| Formula | Symmetry | System | Functional | Remark | Result | experimental value |
|---|---|---|---|---|---|---|
| Ca3YZr2N6 (calcium yttrium zirconium nitride) | - | (010)-oriented film, film thickness ca. 10 Å, Miller–Bravais indices {11-20} in the hexagonal parent, Sr substitution at the outermost Ca positions | DFT-PBEsol | - | mean distance to the nearest neighbour 2.211 Å; height between the outermost atoms 8.991 Å; distance from a replaced site to the nearest atom of the rest of the film 2.648 Å | - |
| L12 GaFe3 | - | - | DFT-HSE06 | - | density of states within about 0.4 eV of the Fermi level 0.444 states/eV per atom; spin polarisation near the Fermi level -43.75 %; largest spin moment on one atom 3.041 μB | GaFe3 (Fm-3m): ordered moment = 1.7 μB (for Fe) |
| hexagonal intermetallic LaPt3Cu2 | P6/mmm, No. 191 | neutral La antisite on the Cu site, supercell size: 36 atoms, reference: pure elements | SevenNet-l3i5 (machine-learned potential) | - | defect formation energy 1.02 eV | - |
| V4Mo5 | C2/m | neutral Mo vacancy (site 2 of 3), 36-atom cell, V-rich | DFT-HSE06 | doubtful: it includes the strain energy of another functional's geometry | defect formation energy 3.95 eV | - |